Calculated properties

Sn₂PtPdZr₂ (P4̄m2, No. 115); DFT-HSE06; computed least direct gap 0.93 eV
Nb₃InS₆ (P6̄2m, No. 189); r2SCAN, from the Fermi surface; mean plasma frequency 2.41 eV
ZrTa2S6 (P-31m), (0001) surface; r2SCAN+rVV10; work function 5.29 eV
HgCs₂SiTe₄ (C2, No. 5); DFT-r2SCAN; electronic permittivity by r2SCAN 5.68
ScBO₃ (R32, No. 155), temperature: 300; DFT-r2SCAN; lattice thermal conductivity along c at 300 K by the Boltzmann equation in r2SCAN 12.12 W/(m K) [observed: ScBO3 (R-3c): thermal conductivity 23 W/(m K) (along c, 300 K, absolute steady-state longitudinal heat flow)]
Ba2BiTaO6 (C2/m); r2SCANh; magnetic moment 0.00 μB/atom
SmAcBe2O5 (C2), (20-1) surface, another cut; DFT-r2SCAN (remark: may be polar); surface energy 1.74 J/m2
Sr₆HoScB₆O₁₈ (R3̄, No. 148); GW (G0W0@r2SCAN) (remark: 4f levels left out); computed band gap 8.06 eV
NiCa₄O₅ (C2/m, No. 12); DFT-HSE06; computed band gap 4.91 eV
KLaTe2 (R-3m), temperature: 300; Boltzmann equation in PET-MAD, on a structure that the potential relaxed and DFT didn't; share of the lattice thermal conductivity that is tunnelling between modes at 300 K by the Boltzmann equation in a learned potential 2.88 %; share of the heat-carrying phonons' scattering that is by four-phonon collisions at 300 K by the Boltzmann equation in a learned potential 15.7 %; free path beyond which half of the heat is carried at 300 K by the Boltzmann equation in a learned potential 19.4 nm; lattice thermal conductivity along a at 300 K by the Boltzmann equation in a learned potential 2.87 W/(m K); lattice thermal conductivity along b at 300 K by the Boltzmann equation in a learned potential 2.87 W/(m K); lattice thermal conductivity along c at 300 K by the Boltzmann equation in a learned potential 1.41 W/(m K)
Nb₂TiB₄ (Immm, No. 71); phonons alone in r2SCAN, at 300 K; mean free path of electrons at 300 K in r2SCAN 20.3 nm
Mo₇WHf₈Li₁₆O₄₈ (P1, No. 1); r2SCAN+U; shear modulus 48 GPa; Young's modulus 120 GPa